* tetragonal Al3Ti (space group No. 139), Cl_i migration: PBEsol on rescaled r2SCAN geometries (remark: not checked against measurements) 3D migration energy barrier Em without zero-point correction 0.65 eV, ZPE-corrected 3D migration barrier (ZPE from r2SCAN) 0.63 eV
* the reaction CHNH* → CNH* + H* on Si-terminated IrSi(011) (axes b < a < c): RPBE//rev-vdW-DF2 intrinsic activation energy of the surface step, from the adsorbed reactant 1.20 eV
* gas-phase reaction Al(CH3O)(CH3)2 → Al(CH3O) + C2H6: ωB97M-V//PBE0-D3(BJ) (remark: not checked against measurements) ΔH_298K of reaction 101.5 kJ mol⁻¹
* orthorhombic Sn3Ti2 (space group No. 64), r2SCAN-optimized geometry with lattice parameters a < c < b: LAK + Boltzmann transport with a constant mean free path (remark: not checked against measurements) transverse ordinary magnetoresistance Δρ/ρ0 (three-axis mean, B × mean free path = 100 T·nm) 3.2 %, transverse ordinary magnetoresistance Δρ/ρ0 (three-axis mean, B × mean free path = 1000 T·nm) 83 %, orbital LMR at B × MFP = 100 T nm (mean of three axes) 1.8 %, orbital LMR at B × MFP = 1000 T nm (mean of three axes) 33 %
* NiSi2, (132) surface, fluorite structure, unreconstructed, terrace ending in a whole Si-Ni-Si layer, vicinal to (111), third lowest-energy edge termination in PBEsol at midway chemical potentials, whose least coordinated atom is Ni with 4 neighbours, with 1 fewer Si atom per period than the crystal and its terraces would have: r2SCAN+rVV10 on rescaled PBEsol geometries (remark: not checked against measurements) electron work function 4.65 eV
* a Ge dangling bond (backed by two Ge and one Si) near the interface of SiO2 on relaxed Si0.25Ge0.75(001), 0.5 Å into the Si0.25Ge0.75 from interface 2, total charge +1, reaction: Ge-H + H on an anion → bare Ge + H2: HISS (remark: one path at one site in one model; the same calculation in HSE06 missed its lab check) initial-state energy relative to an isolated neutral dangling bond, gas-phase H2 and a hole at the valence-band maximum of Si0.25Ge0.75 0.04 eV, transition state (TS) energy with the zero set at the non-interacting neutral dangling bond, gas-phase H2 and Si0.25Ge0.75 valence-band-edge hole 0.81 eV, final-state energy relative to the isolated neutral dangling bond, gas-phase H2 and a hole at the Si0.25Ge0.75 VBM 0.34 eV
* β-Si3N4(0001) with 6.0 Cl and 6.0 NH per nm², band of the bend of NH bonded to two Si (mixed with the antisymmetric Si-N stretch of NH bonded to two Si; 9 modes per cell), simulation cell of 1.5 nm²: DFT-PBEsol (remark: not checked against measurements) absolute IR intensity A per cell (E-field perpendicular to the surface) 90 km/mol
* the reaction Ru(PF3)4* → Ru(PF3)3* + PF3* on Al-terminated RuAl(100): harmonic transition-state theory on optB88-vdW//rev-vdW-DF2 (remark: the same calculation in rev-vdW-DF2 missed its lab check on barriers; an adsorbate has partly split) log10 kb (s⁻¹ per site, unit coverages) at 300 °C -14.1
* entrance-channel complex of the gas-phase CH3C(O)OH + c-(OSiH2OSiH2) → CH3C(O)OSiH2OSiH2OH reaction, singlet; second reactant: a molecular model of a siloxane ring of two Si; surface modeled: silica: ωB97M-V//ωB97X-D3(BJ) (remark: not checked against measurements) ΔH_298 with respect to the isolated reactants -57.1 kJ mol⁻¹
* dissociation of gaseous NiPr into CH3CHN and CH3, parent molecule: isopropylnitrene: CCSD(T)//ωB97X-D3(BJ) (remark: not checked against measurements) 0 K bond dissociation energy 0.82 eV
* freestanding (101)-oriented ZrO2 thin film 8 cation layers thick, cut from the ferroelectric orthorhombic Pca2_1 phase, polar axis [001], NH occupying surface O sites at a coverage of 1 per 37 Å² on each face: HSE06 on r2SCAN+rVV10 geometries (remark: not checked against measurements) E(parent bulk) − E(monoclinic P21/c bulk) 62.7 meV per cation
* gas-phase dissociative attachment (e + RhH(PF3)3 → PF3 + RhH(PF3)2⁻): PBE0-D3(BJ)//ωB97X-D3(BJ) (remark: not checked against measurements) thermochemical onset at 0 K 0.03 eV
* tetragonal NTi2 (space group No. 136): DFT-r2SCAN ΔEf -1.45 eV per atom; vs observed: formation enthalpy = -397.4 kJ/mol (handbook value quoted as experimental)
* H at the coincidence interface of Mo(110) with N-terminated wurtzite AlN(000-1), most stable interstitial site, one solute atom per 0.84 nm², matched at 6:5 surface cells, rotated by 19.5°, AlN strained by 1.4% and -0.6%: DFT-r2SCAN (remark: not checked against measurements; an idealized interface, with no sites tried inside the AlN) segregation energy relative to an interstitial site in bulk Mo (negative = favorable segregation) -0.57 eV
* substrate-free HfO2 film 8 cation layers thick, cut parallel to the (011) plane of the monoclinic P21/c crystal, after adsorption of 3 NH3 per 37 Å² on each of the two surfaces: r2SCAN+rVV10 (remark: not checked against measurements; sensitive to the arrangement of H; the k-mesh can miss a band edge) ionization energy of the surface with the higher vacuum level 4.29 eV, ionization energy of the surface with the lower vacuum level 4.18 eV, EA (higher-vacuum-level surface) 0.82 eV, E_vac − E_CBM on the side where the vacuum level is lower 0.71 eV, calculated band gap Eg (counting any surface states) 3.47 eV
* splitting of surface-bound Si3H8 into adsorbed SiH3SiHSiH3 and one hydrogen adatom on the silicon-terminated (112) face of tetragonal MoSi2 precovered with 12.1 oxygen atoms per square nanometer, A = 1.24 nm²: rev-vdW-DF2 (remark: the layer has a lower arrangement that the search missed; the surface itself rearranges; may include a further rebuilding of the surface) r(Si···H) of the scissile bond in the transition structure 2.12 Å, magnitude of the TS imaginary frequency with the slab atoms held fixed 1010 cm^-1, net Bader charge of the adsorbate at the transition state -0.28 e, ZPVE correction to the forward barrier height -0.04 eV
* filled skutterudite Co4Sb12Sn, cell and coordinates from the r²SCAN meta-GGA: r2SCAN with spin–orbit coupling + Boltzmann transport with a constant mean free path (remark: the same calculation in r2SCAN missed its lab check) 295 K ordinary Hall coeff. (low field, − for electrons, + for holes) -6.78 ×10⁻¹⁰ m³/C
* the gas-phase reaction CrO2(NEt2)2 → CrO2(NEt2) + NEt2: PBE0-D3(BJ) (remark: not checked against measurements) bond dissociation energy at 298 K (as an enthalpy) 216.4 kJ mol⁻¹, entropy change of the reaction at 298 K and 1 bar 214 J/(mol K)
* P42/nmc-phase ZrO2 whose cation sites are 6.25% Dy and whose O sites are 1.56% vacant, the vacancies compensating the dopant, unstressed, disorder represented by a single Zr30Dy2O63 quasirandom cell: r2SCAN+rVV10 (remark: not checked against measurements) shortest lattice parameter of the pseudocubic cell 5.099 Å, middle pseudocubic lattice parameter 5.106 Å, longest pseudocubic lattice constant 5.184 Å
* rhombohedral GaInO4Zn (space group No. 160), F_O, ordered configuration, Ga1Zn3-coordinated O site, defect charge +1, 1×10²⁰ defects per cm³, scattering by free carriers not included: PBEsol (partly with r2SCAN force constants) + T-matrix and Boltzmann transport (remark: the same calculation in r2SCAN missed its lab check on dopants that give free carriers; the defect's scattering is probably a little low; the real, disordered material conducts heat much less well) mode-averaged phonon-defect scattering rate at 0.5 THz with only the interatomic force constants (IFCs) perturbed 0.015 ns⁻¹, mode-averaged phonon-defect scattering rate at 1 THz with only the interatomic force constants (IFCs) perturbed 0.33 ns⁻¹, mode-averaged phonon-defect scattering rate at 1.5 THz with only the interatomic force constants (IFCs) perturbed 3.5 ns⁻¹, mode-averaged phonon-defect scattering rate at 2 THz with only the interatomic force constants (IFCs) perturbed 60 ns⁻¹, mode-averaged phonon-defect scattering rate at 3 THz with only the interatomic force constants (IFCs) perturbed 31 ns⁻¹, mode-averaged phonon-defect scattering rate at 4 THz with only the interatomic force constants (IFCs) perturbed 42 ns⁻¹
* diamond (C), H_i-N_C, charge +1, spin 1/2, about C3v symmetry, nucleus: C with 4 C at 1.52 to 1.55 Å, 2.27 Å from the atom with the most spin, mean of 3 alike: DD-PBE0 on HSE06 geometries ¹³C isotropic hyperfine parameter a_iso 25.2 MHz, anisotropic ¹³C HFC A_aniso (A∥ = A_iso + 2A_aniso) 4.52 MHz, Voronoi spin population of the atom 0.034 electrons
* cubic SeZn (space group No. 216), H interstitial at the (111) coherent twin boundary, rotation twin, q = +1: PBEsol on r2SCAN geometries (remark: not checked against measurements) minimum segregation energy over sites in the planar fault, for the side of the polar fault on which the defect has the lower energy, negative if bound to the fault -0.017 eV, minimum segregation energy over sites near the planar fault, for the side of the polar fault on which the defect has the lower energy, negative if bound to the fault -0.032 eV
* near-interfacial V_O defect with one H atom added, a-HfO2 on a-In2O3, distance from interface 1 into the amorphous HfO2: 5.4 Å: HISS (remark: one site in one model; shallow levels aren't counted; the passivant doesn't stay bonded at the defect; includes a wider rearrangement of the stack) stable charge state across the a-In2O3 band gap 3 e
* H_i in a-Ga-Zn-O (Ga:Zn = 1:5): DD-PBE0 (remark: a learned potential made the glass; not checked against measurements; some of its traps are shallow in r2SCAN, and may ionise in a larger cell) SD over samples of the (+1/-1) charge-transition level between the most stable sites of each charge 0.14 eV
* cubic O3Sc2 (space group No. 206), Ti_Sc, 8a site, CN = 6 (O), d_avg = 2.12 Å: DFT-HSE06 (remark: this method missed its lab check) highest thermodynamically stable charge state 1 e, lowest charge state that is stable -1 e
* hexagonal Ru (space group No. 194), hop of a single Zr impurity into an adjacent Ru vacancy, jump distance 2.64 Å, fractional displacement (0.33, 0.67, 0.5): DFT-PBEsol (remark: not checked against measurements) migration barrier 0.42 eV
* cubic NZr (space group No. 225), vacancy-assisted aluminum migration, substitutional on the N site, paired with V_N: PBEsol on r2SCAN geometries (remark: not checked against measurements) Eb(solute–vacancy), with Eb > 0 for attraction 0.24 eV
* tetragonal PV3 (space group No. 86): optB88-vdW//rev-vdW-DF2 (remark: not checked against measurements) heat of formation at 298 K from solid vanadium and black phosphorus, with harmonic phonons -0.630 eV per atom
* As-doped 2H-WS2 (P63/mmc) with 2.08% of S sites substituted (7.7×10²⁰ cm⁻³), layered bulk, periodic dopants (q = 0), undoped r2SCAN+rVV10 cell, w/o SOC: TASK on r2SCAN+rVV10 geometries (remark: the same calculation in HSE06 missed its lab check) optical mass for E ∥ c in the rigid-band model of the undoped crystal at matched hole density 0.923 m0, optical mass m*_opt normal to c (undoped host, rigid bands, same hole concentration) 0.698 m0
* clean Pt(111), N atom (in C2H6N; bonded to 2 C, and to 2 Pt of the surface) of the adsorbed product of the step SiMe3(NMe2) → SiMe3* + NMe2*, adsorbate coverage of 0.94 per nm²: RPBE ΔSCF on r2SCAN+rVV10 geometries (remark: not checked against measurements; the program warned about the relaxation's electronic state; the product may have lower forms) N 1s BE shift from N attached to 2 C and one Si in TMSDMA vapor, after addition of the adsorbate-free substrate's work function 0.41 eV
* a-InGaZnO (In:Ga:Zn = 1:1:4), O atom (bonded to 3 In and 1 Zn at 1.92 to 2.21 Å), quenched, defect-free, sample ID 2: r2SCAN with semicore states (remark: such values missed their lab check; a learned potential made the glass) ¹⁷O quadrupolar coupling constant C_Q 2.43 MHz
* orthorhombic N5Ta3 (space group No. 63), P_N, 8f position, CN = 4 (Ta), average neighbour distance 2.12 Å: DFT-r2SCAN Q_Bader(P), q = +6 2.30 e, Q_Bader(P), q = +4 1.15 e, Q_Bader(P), q = 0 -1.17 e